First-principles data

| formula | symmetry | system | functional | calculated band gap [eV] | experiment |
|---|---|---|---|---|---|
| Mg2CdZnO4 | P3m1, #156 | at 6 GPa | GW (G₀W₀@PBEsol) | 2.24 | - |
| PbSnO2 | Cmc21 | at 1.5 GPa | HSE | 2.15 | - |
| ordered W0.5Mo0.5S2 | - | isolated sheet, +3.2% uniaxial strain along a shortest lattice vector, other dimensions held | HSE06@PBE | 2.13 | - |
| InSb3Te6 | Cm, #8 | - | r2SCAN+rVV10 | 0.20 | - |
| MgZnSi2O6 | R3, #146 | - | PBE+D3(BJ) | 4.64 | - |
| TiSe2O6 | P2_1/c, #14 | +1.6% biaxial strain in the (001) plane, other dimensions held | optB86b-vdW+U | 2.78 | - |
| cubic perovskite SnTiO3 | - | on the lattice of PbTiO3 | HSE | 2.03 | unstrained SnTiO3 (R-3): band gap 1.82 eV (powder, diffuse reflectance) |
| Ca4InBi | P4mm, #99 | - | r2SCAN+rVV10 | 0.00 | - |
| Bi4SeTe5 | - | sheet, +2.4% uniaxial strain in its plane, at right angles to a shortest lattice vector | HSE06@PBE | 1.10 | - |
| MnZnSb2O7 | C2, #5 | +1.6% uniaxial strain along [010] | HSEsol | 1.62 | - |
| MgZnO2 | Cm | - | GGA-PBEsol | 2.00 | Mg0.5Zn0.5O (alloy): band gap 4.5 eV (film) |
| ZnCr2O2Se2 | Cm, #8 | spins ferromagnetic | GGA-PBEsol | 0.21 | - |
| InGa2As2Sb | P3m1, #156 | - | PBE+D3(BJ) | 0.00 | - |
| MgCd2HgTe4 | Cm, #8 | +1.2% uniaxial strain along [001] | r2SCAN+rVV10 | 1.12 | - |
| HfVO4 | Pc, #7 | -3% biaxial strain in the (001) plane | HSE | 2.45 | - |
| TaVMoSi6 | P2, #3 | +2.4% biaxial strain in the (001) plane, other dimensions held | r²SCAN | 0.00 | - |